At the SevenNet-0 (machine-learned potential) level, monoclinic BaCuCrF6 (space group C2) shows a frequency of the lowest Γ-point optical mode (negative values denote imaginary frequencies) of -49.18 cm-1. At the SevenNet-l3i5 (machine-learned potential) level, HfZr4C4As (space group I4/mmm) shows a frequency of the lowest Γ-point optical mode (negative values denote imaginary frequencies) of -66.45 cm-1. At the r2SCAN level, tetragonal Sc2CoSn (space group P4/mmm) (remark: doubtful: it relaxed to a cell whose proportions differ from the given one's by over 8%) shows a frequency of the lowest Γ-point optical mode (negative values denote imaginary frequencies) of 121.2 cm-1. At the PET-OMat-S (machine-learned potential) level, rhombohedral Zr4CrN5 (space group R-3m) shows a frequency of the lowest Γ-point optical mode (negative values denote imaginary frequencies) of 100.2 cm-1. At the PET-MAD-S 1.6 (machine-learned potential) level, hexagonal SrNiSe3 (space group P63mc) shows a frequency of the lowest Γ-point optical mode (negative values denote imaginary frequencies) of 31.29 cm-1. At the MACE-MPA-0 (machine-learned potential) level, orthorhombic TiV5 (space group Cmmm) shows a frequency of the lowest Γ-point optical mode (negative values denote imaginary frequencies) of 110.5 cm-1. At the HSE06 level, Sc2Ti2BiSb (space group I4mm) shows a frequency of the lowest Γ-point optical mode (negative values denote imaginary frequencies) of 81.50 cm-1. According to MACE-MPA-0 (machine-learned potential), trigonal Ta3WTi2C6 (space group P-3m1) has a frequency of the lowest Γ-point optical mode (negative values denote imaginary frequencies) of 27.71 cm-1. According to GFN1-xTB (tight binding), orthorhombic Ag9Cu (space group Pmmm) has a frequency of the lowest Γ-point optical mode (negative values denote imaginary frequencies) of 24.67 cm-1. According to PBEsol, WCu6Al5 (space group Cmmm) has a frequency of the lowest Γ-point optical mode (negative values denote imaginary frequencies) of 62.39 cm-1. At the PBEsol level, hexagonal HgZnSe2 (space group P63mc) shows a frequency of the lowest Γ-point optical mode (negative values denote imaginary frequencies) of 22.21 cm-1. At the MACE-MPA-0 (machine-learned potential) level, VGeO4 (space group I-4) (remark: doubtful: it relaxed to a cell whose proportions differ from the given one's by over 8%) shows a frequency of the lowest Γ-point optical mode (negative values denote imaginary frequencies) of 83.55 cm-1. According to PET-MAD-S 1.6 (machine-learned potential), triclinic Mg4Sn3GeSb8 (space group P1) has a frequency of the lowest Γ-point optical mode (negative values denote imaginary frequencies) of 36.20 cm-1. According to rev-vdW-DF2, trigonal SrAlGeH (space group P3m1) has a frequency of the lowest Γ-point optical mode (negative values denote imaginary frequencies) of 121.8 cm-1. At the rVV10 level, orthorhombic CClN (space group Pmmn) (at 1.5 GPa) shows a frequency of the lowest Γ-point optical mode (negative values denote imaginary frequencies) of 87.75 cm-1. At the PBEsol level, cubic Sr3CaSe4 (space group Pm-3m) shows a frequency of the lowest Γ-point optical mode (negative values denote imaginary frequencies) of 65.48 cm-1, an ε_∞ (isotropic average) of 5.528, a direction-averaged n(0) of 2.351 and a birefringence (n_e − n_o) of 0.000. At the PBEsol level, monoclinic GeO2 (space group P21/c) shows a frequency of the lowest Γ-point optical mode (negative values denote imaginary frequencies) of -70.14 cm-1, an ε_∞ (isotropic average) of 3.117 and a direction-averaged n(0) of 1.766. As measured, GeO2 (P42/mnm) has an electronic permittivity of 4.4 (along c). As measured, GeO2 (quartz, P3121) has a refractive index of 1.735. According to PBEsol, orthorhombic Ba3Ni (space group Cmmm) has a frequency of the lowest Γ-point optical mode (negative values denote imaginary frequencies) of 45.75 cm-1. At the PET-OMat-S (machine-learned potential) level, orthorhombic YInMn2O7 (space group Imma) shows a frequency of the lowest Γ-point optical mode (negative values denote imaginary frequencies) of 46.67 cm-1. According to PET-OMat-S (machine-learned potential), Zr3MoSe6 (space group R-3) has a frequency of the lowest Γ-point optical mode (negative values denote imaginary frequencies) of 98.51 cm-1. At the PBEsol level, cubic CsKNaYCl6 (space group F-43m) (remark: doubtful) shows a frequency of the lowest Γ-point optical mode (negative values denote imaginary frequencies) of -50.38 cm-1. At the PET-OMat-S (machine-learned potential) level, tetragonal La3Ga (space group P4/mmm) shows a frequency of the lowest Γ-point optical mode (negative values denote imaginary frequencies) of 57.31 cm-1. According to PBEsol, orthorhombic Tl2MgFCl3 (space group Immm) has a frequency of the lowest Γ-point optical mode (negative values denote imaginary frequencies) of 28.48 cm-1. According to MACE-MPA-0+D3(BJ) (machine-learned potential), rock-salt YN (space group Fm-3m) (+1.6% biaxial strain in the (110) plane) has a frequency of the lowest Γ-point optical mode (negative values denote imaginary frequencies) of 170.7 cm-1. At the PBEsol level, tetragonal Nb6WPd (space group I4/mmm) shows a frequency of the lowest Γ-point optical mode (negative values denote imaginary frequencies) of 116.8 cm-1. According to MACE-MPA-0 (machine-learned potential), SrMnWO6 (space group P312) has a frequency of the lowest Γ-point optical mode (negative values denote imaginary frequencies) of 94.13 cm-1. At the HSE06 level, IrCu4Al5 (space group P4/mmm) shows a frequency of the lowest Γ-point optical mode (negative values denote imaginary frequencies) of 60.87 cm-1. At the MACE-MPA-0 (machine-learned potential) level, rhombohedral Mn7S2Te5 (space group R3m) shows a frequency of the lowest Γ-point optical mode (negative values denote imaginary frequencies) of 20.19 cm-1. According to MACE-MPA-0 (machine-learned potential), orthorhombic Sc2Te2Se (space group Immm) has a frequency of the lowest Γ-point optical mode (negative values denote imaginary frequencies) of 59.09 cm-1. At the PET-OMat-S (machine-learned potential) level, trigonal Ni6PtGe4 (space group P3m1) shows a frequency of the lowest Γ-point optical mode (negative values denote imaginary frequencies) of 38.57 cm-1. According to SevenNet-0 (machine-learned potential), Sc5Bi4S (space group I4/mmm) has a frequency of the lowest Γ-point optical mode (negative values denote imaginary frequencies) of -99.92 cm-1. At the PBEsol level, cubic LuCu5 shows a frequency of the lowest Γ-point optical mode (negative values denote imaginary frequencies) of 105.3 cm-1.